Computed values

formula; symmetry; system; theory; remark; calculated band gap [eV]; experiment
LaYPtPd; Amm2, #38; -; PBEsol; -; 0.0; -
SrZn2F6; C2/m, #12; +2.4% biaxial strain in the (001) plane, other dimensions held; DD-r²SCANH; -; 10.6; -
Cs2GeP2; Ibam, #72; -; HSE06; -; 2.0; -
Sn4PbGeSi2; Cm, #8; -; HSEsol; -; 0.0; -
thorium oxide; Fm-3m, #225; -; r2SCAN; -; 4.9; band gap 5.4 eV (fluorite (cubic), single crystal, spectroscopic ellipsometry)
BaLu2O4; Fd-3m, #227; -; HSE06; -; 4.4; -
PdAuZn; I4mm, #107; +2.25% biaxial strain in the (001) plane, other dimensions held; LDA; -; 0.0; -
Ba2SrY; Cmmm, #65; -; HSE06; -; 0.0; -
HfSeH2; R-3m, #166; -; HSE06+D3; -; 1.3; -
LuCoH6; R-3m, #166; +2.25% biaxial strain in the (0001) plane, other dimensions held; DD-RSH-CAM; -; 3.2; -
TlHCl2; R-3m; -; HSE06; -; 4.6; -
NbIO4F2; P1, #1; -; optB88-vdW; -; 2.5; -
Zn2SiGePAs3; P1, #1; -; WC; -; 0.8; -
Sc4YN5; I4/m, #87; -; GAM; doubtful: the gap is so narrow that the bands may be crossed or inverted; 0.0; -
Ti3LiAl2; Cmmm, #65; -; HSE06; -; 0.0; -
Fr5HBr4; I4/m; -; optPBE-vdW; -; 2.6; -